Within HSE06, monoclinic SrB₂O₅H₂ in No. 14 is found to have a calculated band-gap energy of 7.49 eV. Within HSE06, tetragonal HgFr₂O₂ in No. 136 is found to have a calculated band-gap energy of 2.91 eV. Within HSE06 with spin-orbit coupling, rhombohedral Bi₂Sb₂Te₃ in No. 166 is found to have a calculated band-gap energy of 0.00 eV. Measurements on Cs3Sb2Br9 (P-3m1) find an optical gap of 2.31 eV (layered vacancy-ordered perovskite, powder, UV-vis reflectance). trigonal Cs3Sb2Br9 in P-3m1 was studied in r2SCANh, where its calculated band-gap energy equals 2.57 eV.